We ran GGA-PBEsol on MgLaZn2Ga (I-4m2) and found that its lowest optical phonon at the zone centre (negative if imaginary) is 92.17 cm⁻¹, its resistivity from phonons at 300 K (in the basal plane) is 28.01 μΩ cm, its resistivity from phonons at 300 K (along c) is 30.16 μΩ cm, its electron-phonon coupling constant λ is 0.425 and its electrons' mean free path at 300 K is 5.841 nm.
When SrGaB2O6 (R-3) ((0001) biaxial strain, ε = -1%) is calculated with r2SCAN+D4, the volume is 11.2 Å³ per atom.
When TaV3 (Fm-3m) is calculated with r2SCAN+SOC, the volume is 14.5 Å³ per atom.
When Ga3PSb2 (P3m1) (under an applied pressure of 2 GPa) is calculated with r2SCAN+D3(BJ), the density of states within about 0.2 eV of the Fermi level is 0.028 states/eV per atom.
When Sc3ZrN4 (Cmmm) (using the Sc3TiN4 cell parameters) is calculated with r²SCAN, the mean distance to the nearest neighbour is 2.207 Å and the mean distance from the Zr site to its 6 nearest neighbours is 2.210 Å.
When Zr5Hg (P4/mmm) is calculated with GGA-PBEsol, the elastic constant C33 is 139.3 GPa, the elastic constant C44 is 50.17 GPa, the Poisson's ratio (Hill average) is 0.342, the longitudinal speed of sound in a polycrystal is 4.236 km/s, the transverse speed of sound in a polycrystal is 2.077 km/s and the elastic Debye temperature is 248.8 K.
When chalcopyrite cadmium tin phosphide (I-42d) (+4.5% shear, axes [110] and [001]) is calculated with HISS, the lowest optical phonon at the zone centre (negative if imaginary) is 67.34 cm⁻¹.
When iridium oxide (P42/mnm) (+2% strain applied along the [100] axis) is calculated with HISS+SOC, the volume is 10.4 Å³ per atom. Experimentally, unstrained IrO2 (P42/mnm) has a volume of 10.68 Å³/atom (diffraction).
When Sc4S (R-3m) (under an applied pressure of 0.5 GPa) is calculated with r2SCAN+D3(BJ), the density of states within about 0.2 eV of the Fermi level is 1.201 states/eV per atom.
We ran r²SCAN on MoPtNi2 (I4/mmm) and found that its density of states within about 0.2 eV of the Fermi level is 0.752 states/eV per atom, its mean Fermi velocity is 3.619 10⁵ m/s, its Drude plasma energy (mean over directions) is 4.999 eV, its Drude plasma energy (in the basal plane) is 5.794 eV, its Drude plasma energy (along c) is 2.799 eV and its resistivity times mean free path, ρλ (mean over directions) is 8.656 10⁻¹⁶ Ω m².
When ordered HfSe0.5S1.5 (P-3m1) is calculated with rVV10, the highest zone-centre vibration of the computed cell is 318.7 cm⁻¹ and the energy of mixing from HfS2 and HfSe2 in the P-3m1 structure is 2.733 meV/atom.
When Ta3In (P4/mmm) (+0.8% uniaxial strain along [001]) is calculated with HSE, the density of states within about 0.2 eV of the Fermi level is 0.394 states/eV per atom and the mean Fermi velocity is 4.884 10⁵ m/s.
When Mg3BN3 (P4/mmm) is calculated with r2SCAN0, the calculated smallest direct gap is 2.539 eV.
When Sn3Si4C3 (R3m) ((0001)-plane biaxial strain: +3%, cell clamped out of plane) is calculated with r²SCAN, the mean in-plane stress, positive in tension is 5.565 GPa.
When cubic CaSiO3 perovskite (Pm-3m) (+4.5% biaxial strain in the (110) plane) is calculated with rigid-ion Morse (force field), the volume is 10.3 Å³ per atom. Experiment gives unstrained CaSiO3 (P-1) a volume of 13.26 Å³/atom (diffraction).
When Al8AsN7 (F-43m) is calculated with SCAN+rVV10, the formation energy is -1.31 eV per atom.
We ran optB88-vdW on WRu5N3 (P3m1) and found that its calculated band gap is 0.00 eV.
When H4PbNCl3 (R3) is calculated with MS0, the hole mass (harmonic mean over directions) is 0.439 m_e.
When In2B4N3P3 (C222) is calculated with HSE, the calculated band gap is 0.00 eV.
When Sc2N (P63mc) is calculated with MACE-MPA-0 (machine-learned potential) (remark: without LO-TO splitting), the highest zone-center phonon is 420 cm⁻¹.
We ran HSE on MgLaIr2Ge2 (P-3m1) (remark: doubtful: it includes the strain energy of another functional's geometry) and found that its formation energy is -0.79 eV per atom.
When double perovskite Ba2ScTaO6 is calculated with HSE, the volume is 13.9 Å³ per atom.
We ran GGA-PBEsol on Sc2TiC2 (C2/c) and found that its bulk modulus is 131 GPa.
We ran HSE on ordered HgS0.25Se0.75 (P3m1) (using the Cd4SSe3 cell parameters) and found that its calculated band gap is 0.00 eV.